DFT results

VHf$_{2}$N$_{3}$ (Immm, No. 71) was studied in HSE06 hybrid DFT, where its density of states within about 0.2 eV of the Fermi level equals 0.143 states/eV per atom, its spin polarisation near the Fermi level equals -31.26 % and its largest spin moment on one atom equals 2.102 μB.

Within HSE06 hybrid DFT, In$_{3}$ZnLaBa (P3m1, No. 156) (remark: doubtful: the cell and its end members may not have kept one structure) is found to have an energy of mixing from BaLaZn4 and BaLaIn4 in the P6/mmm structure of -60.61 meV/atom.

Within DFT-LDA, 1T-hafnium diselenide (P$\bar{3}$m1, No. 164) (+1.5% biaxial strain in the (0001) plane) is found to have a volume of 23.7 Å³ per atom.

Within MS2, ordered W$_{0.5}$Mo$_{0.5}$Ru (Cmmm, No. 65) is found to have a density of states within about 0.2 eV of the Fermi level of 0.979 states/eV per atom and a mean Fermi velocity of 5.116 10⁵ m/s.

Within HISS, WSc$_{6}$O$_{12}$ (R$\bar{3}$, No. 148) is found to have a computed band gap of 5.61 eV.

Within HSE06 hybrid DFT, KC2O2 (C2/m) is found to have a computed band gap of 4.24 eV.

HfWMo2Te8 (C2) was studied in rVV10, where its density of states within about 0.4 eV of the Fermi level equals 0.573 states/eV per atom and its highest zone-centre vibration of the computed cell equals 237.0 cm⁻¹.

Mg3RhCu2 (P4/mmm) was studied in optPBE-vdW, where its density of states within about 0.2 eV of the Fermi level equals 0.335 states/eV per atom.

TiPdPb (F-43m) was studied in DFT-LDA, where its mean electron effective mass equals 0.85 electron masses.

Within DFT-LDA, aluminum nitride (P4$_{2}$/mnm, No. 136) (-1% biaxial strain in the (110) plane) is found to have a volume of 10.4 Å³ per atom. In the lab, unstrained AlN (P63mc) shows a volume of 10.43 Å³/atom (diffraction).

SrLiNaSiO$_{4}$ (I$\bar{4}$, No. 82) (-2% biaxial strain in the (001) plane) was studied in r2SCAN meta-GGA, where its static dielectric constant equals 8.8.

Li2GaScO4 (P2/m) was studied in r2SCAN meta-GGA, where its formation energy equals -2.66 eV per atom.